Relaxed structures from a DFT study of interstitial Pd in TeO2 (P41212)

They can include metastable forms and reference structures, such as a clean host or a free molecule. Learned potentials proposed many of the starting structures, and made any amorphous part.

A periodic cell (O32PdTe16), relaxed in r2SCAN with forces of up to 0.42 eV/Å left:
49
Lattice="-9.6885 0 0 0 -9.6885 0 -4.8443 -4.8443 7.7035" pbc="T T T"
Te -9.462 -4.791 0.005
O -7.781 -6.13 0.372
O -3.235 -6.124 0.449
O -8.021 -1.264 0.473
O -3.121 -1.173 0.496
O -8.929 -8.53 1.382
O -4.137 -3.624 1.403
O -4.223 -8.485 1.451
O -8.853 -3.751 1.454
Te -7.389 -7.212 1.868
Te -2.579 -7.174 1.866
Te -7.413 -2.299 1.941
Te -2.595 -2.267 1.933
O -1.493 -5.479 2.329
O -11.001 -10.336 2.44
O -6.195 -10.309 2.462
O -6.077 -5.554 2.46
O -8.717 -6.611 3.032
O -8.603 -11.49 3.308
O -3.781 -11.404 3.284
O -3.703 -6.702 3.322
Te -9.856 -9.833 3.849
Te -4.989 -9.774 3.807
Te -4.844 -5.089 3.824
Te -10.077 -4.845 3.751
O -11.623 -3.59 4.325
O -11.433 -8.537 4.359
O -6.601 -8.536 4.399
O -6.461 -3.571 4.469
Pd -7.793 -5.467 4.666
O -10.577 -6.015 5.15
O -10.381 -10.958 5.265
O -5.432 -10.854 5.305
O -5.315 -6.151 5.314
Te -12.038 -12.191 5.824
Te -7.02 -12.089 5.829
Te -12.009 -7.431 5.776
Te -7.091 -7.492 5.894
O -13.178 -9.085 6.302
O -8.413 -9.053 6.298
O -13.251 -4.146 6.293
O -8.335 -4.024 6.397
O -10.849 -12.824 7.147
O -10.788 -7.892 7.149
O -5.924 -12.673 7.255
O -5.873 -8.074 7.287
Te -14.4 -14.418 7.66
Te -9.549 -14.383 7.67
Te -9.6 -9.545 7.695

A periodic cell (O32PdTe16, charge +1, atomic moments summing to 1 μB), relaxed in r2SCAN with forces of up to 0.21 eV/Å left:
49
Lattice="-9.6885 0 0 0 -9.6885 0 -4.8443 -4.8443 7.7035" pbc="T T T"
O -7.853 -6.123 0.421
O -7.674 -1.142 0.403
O -3.095 -6.028 0.459
O -3.221 -1.298 0.488
O -8.742 -3.732 1.238
O -8.943 -8.476 1.397
O -4.069 -8.465 1.358
O -4.328 -3.725 1.411
Pd -10.03 -2.189 1.746
Te -7.368 -7.171 1.933
Te -2.547 -7.146 1.886
Te -2.862 -2.493 1.892
Te -7.074 -2.157 1.899
O -6.047 -10.226 2.428
O -10.996 -5.472 2.435
O -6.156 -5.562 2.477
O -11.003 -10.224 2.584
O -8.413 -11.423 3.183
O -3.838 -11.517 3.348
O -8.583 -6.662 3.284
O -3.712 -6.668 3.292
Te -9.811 -4.996 3.812
Te -4.959 -5.042 3.832
Te -4.914 -9.771 3.902
Te -9.833 -9.613 3.916
O -11.376 -8.414 4.334
O -6.502 -3.672 4.324
O -11.332 -3.62 4.338
O -6.525 -8.507 4.361
O -5.495 -10.893 5.289
O -10.257 -10.815 5.311
O -10.363 -6.065 5.276
O -5.452 -6.111 5.305
Te -7.082 -12.303 5.763
Te -11.895 -12.217 5.753
Te -11.946 -7.362 5.805
Te -7.051 -7.42 5.811
O -13.197 -9.101 6.157
O -8.383 -9.009 6.294
O -8.327 -4.22 6.251
O -13.137 -4.124 6.251
O -10.715 -12.724 7.139
O -10.804 -8.01 7.14
O -5.928 -12.852 7.156
O -5.91 -8.051 7.173
Te -14.269 -14.4 7.649
Te -9.532 -14.368 7.632
Te -14.272 -9.706 7.588
Te -9.572 -9.678 7.583

A periodic cell (O32PdTe16, charge +1, atomic moments summing to 1 μB), relaxed in r2SCAN with forces of up to 0.17 eV/Å left:
49
Lattice="-9.6885 0 0 0 -9.6885 0 -4.8443 -4.8443 7.7035" pbc="T T T"
Te -9.513 -9.513 0.001
Te -4.689 -9.521 0.013
Te -9.483 -4.73 0.065
O -7.821 -6.045 0.383
O -3.13 -5.959 0.471
O -7.958 -1.161 0.502
O -3.187 -1.213 0.512
O -8.954 -8.396 1.398
O -4.073 -8.404 1.406
O -8.769 -3.709 1.472
O -4.33 -3.593 1.495
Te -7.345 -7.121 1.847
Te -2.531 -7.057 1.876
Te -2.677 -2.341 1.932
Te -7.341 -2.238 1.917
O -11.018 -5.281 2.349
O -11.022 -10.468 2.357
O -6.206 -10.217 2.535
O -6.066 -5.539 2.463
O -8.615 -6.422 3.068
O -8.56 -11.497 3.303
O -3.768 -11.446 3.35
O -3.637 -6.532 3.301
Te -9.888 -9.962 3.766
Te -4.89 -4.905 3.778
Te -9.923 -4.787 3.793
Te -4.972 -9.809 3.901
O -11.577 -8.656 4.323
O -11.503 -3.679 4.413
O -6.561 -3.727 4.377
O -6.448 -8.401 4.6
Pd -8.865 -7.722 4.684
O -10.38 -6.156 5.054
O -10.304 -11.005 5.268
O -5.515 -10.96 5.292
O -5.215 -6.035 5.297
Te -12.076 -7.495 5.722
Te -7.103 -12.252 5.762
Te -11.992 -12.206 5.842
Te -6.743 -7.133 5.988
O -13.302 -9.044 6.263
O -8.435 -4.177 6.277
O -13.232 -4.077 6.322
O -8.352 -8.804 6.481
O -10.888 -7.954 7.115
O -6.02 -12.792 7.208
O -10.846 -12.744 7.245
O -5.76 -7.867 7.432
Te -9.584 -9.521 7.698

A periodic cell (O32PdTe16, charge +3, atomic moments summing to 0.9 μB), relaxed in r2SCAN with forces of up to 0.15 eV/Å left:
49
Lattice="-9.6885 0 0 0 -9.6885 0 -4.8443 -4.8443 7.7035" pbc="T T T"
O -7.78 -6.106 0.352
O -3.268 -6.068 0.359
O -7.977 -1.186 0.449
O -3.1 -1.218 0.367
O -8.955 -3.626 1.346
O -4.187 -3.597 1.34
O -8.997 -8.551 1.434
O -4.177 -8.622 1.358
Te -2.963 -7.248 1.738
Te -7.114 -7.059 1.836
Te -7.407 -2.302 1.874
Te -2.641 -2.304 1.864
Pd -10.219 -7.197 2.344
O -11.038 -10.377 2.469
O -6.259 -10.358 2.473
O -6.204 -5.417 2.459
O -11.046 -5.494 2.891
O -8.49 -6.59 3.101
O -3.811 -11.49 3.246
O -3.941 -6.724 3.215
O -8.629 -11.606 3.3
Te -9.758 -9.989 3.798
Te -5.014 -9.868 3.795
Te -4.994 -4.922 3.869
Te -9.839 -4.604 4.082
O -11.191 -8.24 4.237
O -6.562 -8.493 4.299
O -6.524 -3.657 4.37
O -11.412 -3.528 4.416
O -10.409 -10.863 5.332
O -5.474 -10.927 5.306
O -5.461 -6.062 5.279
O -10.232 -5.847 5.473
Te -7.107 -7.411 5.728
Te -11.961 -7.279 5.697
Te -7.057 -12.202 5.778
Te -12.037 -12.157 5.915
O -8.41 -8.958 6.222
O -13.139 -8.919 6.166
O -8.48 -4.114 6.224
O -13.303 -4.112 6.285
O -5.952 -7.994 7.125
O -10.826 -7.794 7.121
O -10.863 -12.857 7.205
O -6.056 -12.824 7.251
Te -9.604 -4.891 7.515
Te -14.422 -14.474 7.644
Te -14.313 -9.467 7.559
Te -9.65 -9.423 7.56

A periodic cell (O32PdTe16, charge +1, atomic moments summing to 0.9 μB), relaxed in r2SCAN:
49
Lattice="-9.6885 0 0 0 -9.6885 0 -4.8443 -4.8443 7.7035" pbc="T T T"
Te -4.807 -4.736 0.03
Te -9.558 -4.968 0.098
O -8.02 -6.153 0.492
O -3.225 -6.025 0.48
O -8.081 -1.228 0.495
O -3.205 -1.174 0.467
O -4.203 -3.619 1.41
O -9.011 -8.476 1.453
O -4.229 -8.429 1.452
O -9.095 -3.743 1.476
Te -2.672 -7.106 1.933
Te -7.476 -2.305 1.9
Te -2.626 -2.23 1.907
Te -7.429 -7.184 1.986
O -6.205 -5.433 2.338
O -6.245 -10.376 2.404
O -11.065 -10.296 2.401
O -11.013 -5.495 2.45
O -8.67 -11.508 3.279
O -3.785 -11.391 3.302
O -8.595 -6.53 3.288
O -3.802 -6.509 3.303
Te -9.799 -4.82 3.699
Te -9.849 -9.849 3.772
Te -5.099 -9.819 3.801
Te -5.104 -4.841 3.755
O -6.844 -8.515 4.262
O -11.333 -8.381 4.316
O -11.459 -3.662 4.321
O -6.697 -3.586 4.285
O -5.738 -5.948 5.143
O -10.457 -10.911 5.203
O -5.589 -10.909 5.236
O -10.177 -5.952 5.238
Te -11.989 -12.225 5.746
Pd -4.469 -7.485 5.749
Te -11.668 -7.155 5.69
Te -7.175 -12.206 5.78
Te -7.468 -7.519 5.756
O -8.525 -9.123 6.248
O -13.23 -4.177 6.308
O -8.383 -4.112 6.325
O -13.246 -9.195 6.466
O -6.183 -8.007 7.047
O -5.97 -12.718 7.145
O -10.828 -12.719 7.155
O -10.743 -7.844 7.166
Te -14.42 -14.362 7.674
Te -9.58 -14.333 7.673

A periodic cell (O32PdTe16, charge +4), relaxed in HSE06:
49
Lattice="-9.6885 0 0 0 -9.6885 0 -4.8443 -4.8443 7.7035" pbc="T T T"
Pd -7.118 -9.562 0.404
O -3.12 -1.339 0.399
O -3.088 -6.042 0.475
O -7.937 -5.929 0.54
O -8.124 -1.491 0.601
O -8.756 -8.79 1.086
O -4.019 -8.58 1.408
O -4.155 -3.671 1.425
O -9.099 -3.67 1.479
Te -2.574 -6.997 1.992
Te -7.375 -6.886 2.047
Te -2.647 -2.346 1.986
Te -7.559 -2.59 2.077
O -6.287 -10.217 2.23
O -11.051 -10.419 2.445
O -11.189 -5.399 2.571
O -6.239 -5.375 2.566
O -3.883 -11.389 3.212
O -8.776 -6.585 3.229
O -3.908 -6.58 3.273
O -8.587 -11.564 3.46
Te -5.079 -9.696 3.635
Te -9.923 -9.86 3.798
Te -4.898 -4.87 3.811
Te -9.926 -4.972 3.91
O -6.568 -8.316 4.239
O -6.537 -3.519 4.224
O -11.402 -8.536 4.319
O -11.477 -3.556 4.412
O -5.702 -10.746 5.077
O -10.396 -6.069 5.339
O -10.435 -10.892 5.353
O -5.439 -5.71 5.423
Te -7.063 -12.115 5.625
Te -11.925 -12.084 5.788
Te -11.942 -7.51 5.799
Te -7.212 -7.546 5.817
O -8.373 -9.075 6.242
O -8.262 -4.195 6.247
O -13.216 -9.075 6.285
O -13.023 -4.553 6.489
O -5.715 -12.77 6.872
O -5.944 -7.996 7.112
O -10.771 -8.022 7.168
O -10.957 -12.762 7.308
Te -5.076 -4.836 7.332
Te -9.263 -14.491 7.656
Te -14.377 -9.587 7.653
Te -9.524 -9.588 7.686

A periodic cell (O32PdTe16, charge +3, net moment 1 μB), relaxed in HSE06 with forces of up to 0.24 eV/Å left:
49
Lattice="-9.6885 0 0 0 -9.6885 0 -4.8443 -4.8443 7.7035" pbc="T T T"
Pd -7.139 -9.561 0.402
O -2.993 -1.315 0.433
O -7.948 -5.976 0.504
O -3.114 -6.04 0.47
O -8.22 -1.438 0.649
O -8.973 -8.658 1.259
O -3.972 -8.57 1.38
O -4.141 -3.624 1.408
O -9.08 -3.714 1.468
Te -2.571 -7.021 1.962
Te -7.413 -6.927 2.02
Te -7.558 -2.572 2.04
Te -2.607 -2.375 1.998
O -6.248 -10.273 2.204
O -11.016 -10.435 2.474
O -11.173 -5.393 2.529
O -6.222 -5.426 2.505
O -3.838 -11.391 3.223
O -3.864 -6.637 3.275
O -8.748 -6.547 3.256
O -8.574 -11.586 3.455
Te -5.071 -9.731 3.625
Te -9.888 -9.859 3.823
Te -4.949 -4.963 3.841
Te -9.941 -4.955 3.877
O -6.585 -8.35 4.22
O -6.53 -3.542 4.229
O -11.38 -8.528 4.325
O -11.513 -3.567 4.398
O -5.679 -10.772 5.068
O -10.426 -10.912 5.345
O -10.431 -6.051 5.299
O -5.538 -5.889 5.346
Te -7.099 -12.133 5.618
Te -11.931 -12.106 5.797
Te -11.947 -7.479 5.781
Te -7.134 -7.476 5.779
O -8.368 -9.03 6.245
O -13.202 -9.076 6.27
O -8.167 -4.198 6.255
O -13.139 -4.449 6.54
O -5.776 -12.673 6.927
O -5.924 -8.004 7.105
O -10.913 -12.835 7.246
O -10.793 -7.968 7.17
Te -5.093 -14.373 7.539
Te -14.385 -9.587 7.619
Te -9.199 -4.834 7.647
Te -9.5 -9.546 7.67

A periodic cell (O32PdTe16, charge +2), relaxed in HSE06 with forces of up to 0.11 eV/Å left:
49
Lattice="-9.6885 0 0 0 -9.6885 0 -4.8443 -4.8443 7.7035" pbc="T T T"
O -8.107 -1.218 0.435
O -2.902 -1.199 0.404
O -7.959 -6.041 0.456
O -3.123 -6.031 0.492
O -8.973 -8.435 1.402
O -4.13 -8.443 1.43
O -9.005 -3.722 1.403
O -4.092 -3.691 1.415
Te -7.737 -2.38 1.808
Te -7.46 -7.112 1.93
Te -2.246 -2.168 1.866
Te -2.585 -7.098 1.955
Pd -5.258 -2.255 2.164
O -10.948 -10.259 2.471
O -11.028 -5.51 2.485
O -6.204 -5.495 2.511
O -6.135 -10.305 2.786
O -3.604 -11.398 3.105
O -8.699 -11.546 3.281
O -8.62 -6.622 3.313
O -3.761 -6.64 3.344
Te -9.81 -9.783 3.928
Te -9.852 -5.018 3.852
Te -5.017 -5.037 3.883
Te -5.022 -9.514 4.088
O -11.345 -8.512 4.397
O -6.582 -8.41 4.43
O -11.404 -3.665 4.36
O -6.506 -3.61 4.435
O -10.325 -10.925 5.3
O -10.341 -6.083 5.326
O -5.414 -10.748 5.447
O -5.55 -6.083 5.35
Te -11.944 -12.287 5.784
Te -7.121 -12.209 5.799
Te -11.892 -7.386 5.804
Te -7.142 -7.331 5.913
O -13.281 -8.973 6.292
O -8.44 -8.983 6.286
O -13.274 -4.106 6.275
O -8.356 -4.07 6.306
O -10.828 -12.866 7.191
O -5.974 -12.662 7.224
O -10.858 -7.993 7.231
O -6.004 -8.02 7.22
Te -14.403 -9.688 7.586
Te -14.456 -14.267 7.653
Te -9.491 -14.328 7.689
Te -9.529 -9.618 7.672

A periodic cell (O32PdTe16, charge +1, net moment 1 μB), relaxed in HSE06 with forces of up to 0.16 eV/Å left:
49
Lattice="-9.6885 0 0 0 -9.6885 0 -4.8443 -4.8443 7.7035" pbc="T T T"
Te -4.617 -9.565 0.032
Te -9.46 -9.474 0.017
O -3.028 -1.332 0.447
O -3.116 -6.064 0.474
O -7.881 -5.999 0.475
O -7.913 -1.196 0.514
O -4.017 -8.506 1.438
O -8.891 -8.421 1.446
O -4.077 -3.728 1.426
O -8.88 -3.591 1.436
Te -2.571 -2.521 1.839
Te -7.321 -2.303 1.891
Te -7.379 -7.052 1.95
Te -2.548 -7.082 1.956
O -6.236 -10.251 2.473
O -10.994 -5.44 2.497
O -6.138 -5.439 2.486
O -10.768 -10.405 2.571
O -3.716 -11.609 3.169
O -3.736 -6.607 3.313
O -8.568 -6.542 3.295
O -8.432 -11.549 3.369
Te -9.788 -4.954 3.85
Te -9.505 -9.953 3.869
Pd -2.787 -9.892 3.879
Te -5.304 -9.62 3.943
Te -4.985 -4.972 3.886
O -6.732 -8.386 4.391
O -6.496 -3.655 4.437
O -11.341 -3.641 4.403
O -11.206 -8.369 4.491
O -5.649 -10.817 5.313
O -5.505 -6.091 5.303
O -10.26 -6.005 5.341
O -10.107 -10.942 5.357
Te -11.826 -12.248 5.831
Te -7.105 -12.299 5.863
Te -11.831 -7.277 5.872
Te -7.133 -7.267 5.924
O -13.167 -8.894 6.327
O -8.362 -8.926 6.334
O -13.166 -4.072 6.333
O -8.29 -4.232 6.353
O -10.707 -12.825 7.231
O -5.908 -12.758 7.235
O -5.959 -7.951 7.189
O -10.759 -7.89 7.292
Te -9.506 -9.587 7.641
Te -14.266 -9.51 7.697

A periodic cell (O32PdTe16), relaxed in HSE06 with forces of up to 0.19 eV/Å left:
49
Lattice="-9.6885 0 0 0 -9.6885 0 -4.8443 -4.8443 7.7035" pbc="T T T"
Te -9.47 -9.528 0.007
Te -4.717 -4.756 0.038
Te -9.6 -4.89 0.173
O -7.799 -6.061 0.434
O -3.145 -6.067 0.487
O -3.043 -1.174 0.498
O -8.011 -1.225 0.558
O -4.115 -8.469 1.445
O -8.848 -8.412 1.393
O -4.096 -3.599 1.374
O -9.065 -3.756 1.595
Te -7.331 -7.079 1.915
Te -2.623 -7.105 1.959
Te -7.436 -2.316 1.962
Te -2.548 -2.246 1.954
O -6.125 -5.311 2.311
O -6.138 -10.462 2.448
O -10.959 -10.324 2.448
O -10.986 -5.524 2.534
O -8.522 -6.513 3.238
O -8.594 -11.464 3.338
O -3.709 -11.39 3.317
O -3.788 -6.468 3.259
Te -5.003 -4.719 3.686
Te -9.796 -9.866 3.846
Te -9.744 -4.934 3.784
Te -5.071 -9.84 3.865
O -6.583 -3.436 4.209
O -6.806 -8.809 4.367
O -11.388 -8.503 4.402
O -11.368 -3.721 4.415
O -5.744 -5.687 5.07
O -10.382 -10.956 5.248
O -5.44 -10.952 5.327
O -10.177 -6.115 5.265
Te -11.907 -12.286 5.809
Te -7.062 -12.196 5.784
Te -11.673 -7.272 5.753
Pd -4.639 -7.189 5.788
Te -7.09 -7.723 5.923
O -8.562 -9.125 6.223
O -13.159 -4.206 6.321
O -8.335 -4.111 6.291
O -13.454 -8.912 6.525
O -5.926 -12.804 7.136
O -10.764 -12.805 7.207
O -10.781 -7.932 7.234
O -6.375 -8.538 7.534
Te -9.439 -14.379 7.68

A periodic cell (O32PdTe16, charge +4), relaxed in DD-RSH-CAM with forces of up to 0.11 eV/Å left:
49
Lattice="-9.6885 0 0 0 -9.6885 0 -4.8443 -4.8443 7.7035" pbc="T T T"
Pd -7.149 -9.559 0.39
O -3.074 -1.301 0.441
O -3.102 -5.994 0.523
O -7.941 -5.902 0.585
O -8.123 -1.478 0.602
O -8.757 -8.783 1.037
O -3.995 -8.539 1.39
O -4.16 -3.625 1.383
O -9.1 -3.658 1.458
Te -2.596 -6.961 2.008
Te -2.665 -2.33 1.995
Te -7.383 -6.86 2.065
Te -7.599 -2.574 2.055
O -6.298 -10.181 2.218
O -11.078 -10.462 2.504
O -11.195 -5.401 2.599
O -6.247 -5.389 2.594
O -3.921 -11.362 3.164
O -8.773 -6.55 3.223
O -3.924 -6.525 3.257
O -8.607 -11.556 3.425
Te -5.115 -9.71 3.617
Te -9.939 -9.889 3.815
Te -4.92 -4.844 3.804
Te -9.95 -4.988 3.923
O -6.554 -3.54 4.225
O -6.581 -8.342 4.259
O -11.39 -8.59 4.357
O -11.46 -3.59 4.465
O -5.73 -10.776 5.02
O -10.428 -10.932 5.343
O -10.419 -6.112 5.303
O -5.427 -5.669 5.412
Te -7.041 -12.139 5.616
Te -11.902 -12.098 5.798
Te -7.203 -7.594 5.828
Te -11.917 -7.536 5.793
O -13.176 -9.076 6.334
O -8.354 -9.083 6.271
O -8.225 -4.183 6.292
O -13.026 -4.582 6.493
O -5.676 -12.787 6.803
O -10.736 -8.031 7.131
O -5.912 -8.028 7.071
O -10.998 -12.785 7.312
Te -5.074 -4.837 7.282
Te -9.212 -14.483 7.686
Te -14.351 -9.584 7.659
Te -9.51 -9.57 7.694

A periodic cell (O32PdTe16, charge +3, net moment 1 μB), relaxed in DD-RSH-CAM with forces of up to 0.18 eV/Å left:
49
Lattice="-9.6885 0 0 0 -9.6885 0 -4.8443 -4.8443 7.7035" pbc="T T T"
Pd -7.152 -9.559 0.394
O -7.963 -5.951 0.538
O -3.114 -5.994 0.506
O -2.969 -1.281 0.469
O -8.223 -1.427 0.669
O -8.971 -8.654 1.225
O -3.949 -8.534 1.353
O -9.082 -3.696 1.444
O -4.131 -3.581 1.369
Te -2.58 -6.997 1.96
Te -7.428 -6.893 2.03
Te -7.599 -2.564 2.033
Te -2.63 -2.352 2.003
O -6.262 -10.245 2.201
O -11.032 -10.459 2.511
O -6.241 -5.438 2.529
O -11.186 -5.401 2.561
O -3.868 -11.365 3.18
O -3.88 -6.605 3.235
O -8.757 -6.516 3.239
O -8.595 -11.582 3.431
Te -5.103 -9.739 3.612
Te -9.912 -9.89 3.835
Te -4.974 -4.982 3.843
Te -9.964 -4.973 3.892
O -6.587 -8.376 4.242
O -6.531 -3.572 4.249
O -11.366 -8.575 4.365
O -11.501 -3.6 4.441
O -5.701 -10.801 5.015
O -10.427 -10.951 5.331
O -10.449 -6.088 5.271
O -5.544 -5.917 5.317
Te -7.071 -12.155 5.61
Te -11.912 -12.125 5.801
Te -11.923 -7.509 5.783
Te -7.113 -7.495 5.779
O -13.172 -9.066 6.313
O -8.341 -9.016 6.275
O -8.131 -4.182 6.294
O -13.156 -4.469 6.545
O -5.745 -12.677 6.885
O -10.764 -7.978 7.144
O -5.896 -8.023 7.069
O -10.941 -12.851 7.246
Te -5.084 -14.349 7.532
Te -14.364 -9.573 7.622
Te -9.477 -9.523 7.669
Te -9.154 -4.821 7.66

A periodic cell (O32PdTe16, charge +2), relaxed in DD-RSH-CAM with forces of up to 0.23 eV/Å left:
49
Lattice="-9.6885 0 0 0 -9.6885 0 -4.8443 -4.8443 7.7035" pbc="T T T"
O -2.905 -1.176 0.429
O -7.973 -6.009 0.497
O -3.13 -6.007 0.524
O -8.13 -1.197 0.464
O -8.967 -8.405 1.376
O -4.114 -8.421 1.395
O -9.006 -3.693 1.379
O -4.11 -3.663 1.392
Te -7.764 -2.359 1.807
Te -7.484 -7.09 1.935
Te -2.263 -2.135 1.871
Te -2.606 -7.079 1.956
Pd -5.268 -2.257 2.152
O -10.964 -10.263 2.495
O -11.057 -5.525 2.516
O -6.23 -5.508 2.545
O -6.135 -10.34 2.799
O -3.617 -11.398 3.08
O -8.723 -11.534 3.258
O -8.648 -6.607 3.287
O -3.789 -6.632 3.312
Te -9.834 -9.804 3.93
Te -5.033 -5.066 3.883
Te -9.88 -5.04 3.853
Te -5.052 -9.539 4.086
O -11.334 -8.542 4.425
O -6.586 -8.437 4.45
O -11.394 -3.694 4.391
O -6.475 -3.62 4.452
O -10.341 -10.947 5.272
O -10.359 -6.115 5.294
O -5.567 -6.112 5.318
O -5.418 -10.754 5.428
Te -11.92 -12.31 5.787
Te -7.085 -12.22 5.795
Te -11.873 -7.413 5.803
Te -7.122 -7.36 5.908
O -13.263 -8.973 6.32
O -8.415 -8.977 6.319
O -13.249 -4.096 6.306
O -8.32 -4.047 6.325
O -10.793 -12.881 7.159
O -5.946 -12.665 7.195
O -10.834 -8.001 7.206
O -5.983 -8.026 7.192
Te -14.378 -9.659 7.601
Te -9.459 -14.305 7.673
Te -14.436 -14.24 7.653
Te -9.506 -9.6 7.68

A periodic cell (O32PdTe16, charge +1, net moment 1 μB), relaxed in DD-RSH-CAM with forces of up to 0.12 eV/Å left:
49
Lattice="-9.6885 0 0 0 -9.6885 0 -4.8443 -4.8443 7.7035" pbc="T T T"
Te -4.588 -9.561 0.038
Te -9.445 -9.448 0.02
O -7.891 -5.968 0.505
O -3.126 -6.028 0.513
O -3.043 -1.312 0.486
O -7.943 -1.169 0.553
O -4.006 -8.486 1.411
O -8.893 -8.38 1.415
O -4.081 -3.702 1.417
O -8.87 -3.567 1.405
Te -7.409 -7.029 1.949
Te -2.607 -2.495 1.855
Te -7.356 -2.293 1.888
Te -2.571 -7.06 1.958
O -6.293 -10.254 2.5
O -11.013 -5.472 2.536
O -6.166 -5.454 2.505
O -10.773 -10.414 2.579
O -3.727 -11.581 3.173
O -3.762 -6.586 3.283
O -8.581 -6.528 3.283
O -8.454 -11.569 3.35
Te -9.513 -9.998 3.859
Pd -2.8 -9.838 3.884
Te -5.341 -9.654 3.942
Te -9.808 -4.972 3.85
Te -5.012 -4.995 3.877
O -6.713 -8.409 4.41
O -11.336 -3.674 4.418
O -11.166 -8.358 4.511
O -6.5 -3.691 4.458
O -10.139 -10.966 5.314
O -5.697 -10.85 5.28
O -5.525 -6.126 5.257
O -10.252 -6.009 5.332
Te -11.801 -12.289 5.831
Te -7.103 -12.337 5.859
Te -11.776 -7.28 5.872
Te -7.103 -7.295 5.914
O -13.119 -8.883 6.349
O -8.328 -8.924 6.365
O -8.26 -4.247 6.384
O -13.138 -4.064 6.368
O -10.674 -12.851 7.191
O -5.889 -12.768 7.194
O -5.921 -7.952 7.153
O -10.712 -7.881 7.27
Te -9.481 -9.555 7.65
Te -14.229 -9.487 7.685

A periodic cell (O32PdTe16), relaxed in DD-RSH-CAM with forces of up to 0.17 eV/Å left:
49
Lattice="-9.6885 0 0 0 -9.6885 0 -4.8443 -4.8443 7.7035" pbc="T T T"
Te -9.441 -9.495 0.008
Te -4.695 -4.735 0.039
Te -9.578 -4.874 0.169
O -7.791 -6.031 0.45
O -3.146 -6.026 0.512
O -3.055 -1.136 0.53
O -8.033 -1.213 0.586
O -4.087 -3.573 1.345
O -8.826 -8.379 1.361
O -4.105 -8.424 1.416
O -9.064 -3.738 1.562
Te -7.345 -7.038 1.919
Te -2.648 -7.063 1.962
Te -7.471 -2.31 1.959
Te -2.577 -2.221 1.952
O -6.155 -5.315 2.34
O -6.18 -10.489 2.482
O -10.989 -10.348 2.49
O -11.007 -5.522 2.552
O -8.552 -6.486 3.203
O -3.809 -6.429 3.234
O -8.623 -11.474 3.317
O -3.745 -11.379 3.283
Te -5.034 -4.722 3.686
Te -9.775 -4.95 3.79
Te -9.816 -9.903 3.852
Te -5.104 -9.871 3.858
O -6.592 -3.463 4.23
O -6.801 -8.858 4.406
O -11.36 -8.537 4.436
O -11.358 -3.747 4.447
O -5.716 -5.697 5.059
O -10.386 -10.987 5.234
O -10.193 -6.135 5.232
O -5.443 -10.989 5.295
Te -11.884 -12.31 5.816
Te -7.034 -12.215 5.78
Te -11.646 -7.301 5.752
Pd -4.635 -7.203 5.769
Te -7.062 -7.764 5.929
O -8.551 -9.122 6.243
O -8.307 -4.095 6.321
O -13.118 -4.202 6.351
O -13.454 -8.901 6.531
O -5.886 -12.818 7.093
O -10.735 -12.805 7.185
O -10.754 -7.941 7.212
O -6.355 -8.577 7.509
Te -9.414 -14.346 7.684

A periodic cell (O32PdTe16, charge +1, net moment 1 μB), relaxed in HSE06 with forces of up to 0.11 eV/Å left:
49
Lattice="-9.6885 0 0 0 -9.6885 0 -4.8443 -4.8443 7.7035" pbc="T T T"
Te -4.784 -4.733 0.035
Te -9.534 -4.934 0.085
O -8.027 -6.144 0.491
O -3.237 -6.027 0.486
O -8.082 -1.22 0.504
O -3.212 -1.162 0.476
O -9 -8.467 1.441
O -4.22 -8.424 1.445
O -4.183 -3.617 1.399
O -9.081 -3.735 1.466
Te -2.688 -7.095 1.936
Te -7.49 -2.299 1.897
Te -2.632 -2.217 1.902
Te -7.448 -7.161 1.981
O -6.211 -5.439 2.344
O -6.243 -10.393 2.417
O -11.056 -10.312 2.403
O -11.017 -5.498 2.448
O -8.669 -11.509 3.276
O -3.783 -11.38 3.292
O -8.603 -6.523 3.285
O -3.805 -6.494 3.297
Te -9.827 -4.845 3.71
Te -9.851 -9.875 3.77
Te -5.105 -9.844 3.803
Te -5.127 -4.846 3.757
O -6.821 -8.522 4.277
O -11.312 -8.396 4.313
O -11.448 -3.666 4.329
O -6.69 -3.577 4.282
O -5.761 -5.923 5.146
O -10.458 -10.921 5.196
O -5.595 -10.919 5.235
O -10.221 -5.964 5.239
Te -11.973 -12.237 5.747
Te -11.653 -7.202 5.69
Te -7.161 -12.222 5.78
Te -7.45 -7.55 5.759
Pd -4.481 -7.436 5.765
O -8.526 -9.128 6.248
O -13.23 -4.159 6.31
O -8.395 -4.101 6.322
O -13.25 -9.166 6.447
O -5.977 -12.736 7.142
O -6.191 -8.012 7.064
O -10.827 -12.73 7.152
O -10.726 -7.854 7.16
Te -14.405 -14.347 7.673
Te -9.57 -14.322 7.676

A periodic cell (O32PdTe16, charge +1, net moment 1 μB), relaxed in DD-RSH-CAM with forces of up to 0.13 eV/Å left:
49
Lattice="-9.6885 0 0 0 -9.6885 0 -4.8443 -4.8443 7.7035" pbc="T T T"
Te -4.749 -4.722 0.041
Te -9.503 -4.906 0.071
O -8.025 -6.114 0.508
O -3.243 -6.001 0.518
O -8.094 -1.199 0.53
O -3.213 -1.123 0.505
O -8.99 -8.434 1.407
O -4.211 -8.395 1.417
O -9.065 -3.715 1.432
O -4.162 -3.59 1.365
Te -2.722 -7.071 1.944
Te -7.521 -2.292 1.894
Te -2.658 -2.19 1.9
Te -7.476 -7.13 1.978
O -6.278 -10.415 2.449
O -11.076 -10.329 2.44
O -6.25 -5.441 2.368
O -11.049 -5.506 2.482
O -8.697 -11.52 3.248
O -3.814 -11.37 3.261
O -8.637 -6.518 3.259
O -3.843 -6.487 3.277
Te -9.859 -4.872 3.722
Te -9.855 -9.911 3.769
Te -5.133 -9.879 3.797
Te -5.174 -4.855 3.761
O -6.793 -8.545 4.313
O -11.274 -8.43 4.341
O -6.691 -3.58 4.291
O -11.431 -3.695 4.369
O -5.79 -5.921 5.125
O -10.457 -10.954 5.171
O -5.6 -10.948 5.214
O -10.243 -5.992 5.219
Te -11.62 -7.243 5.689
Te -11.949 -12.259 5.755
Te -7.139 -12.237 5.776
Te -7.433 -7.59 5.767
Pd -4.473 -7.392 5.766
O -8.499 -9.144 6.271
O -13.199 -4.144 6.342
O -8.379 -4.087 6.337
O -13.237 -9.137 6.451
O -5.954 -12.761 7.101
O -10.801 -12.74 7.13
O -6.18 -8.019 7.05
O -10.674 -7.862 7.128
Te -14.382 -14.323 7.673
Te -9.54 -14.296 7.675
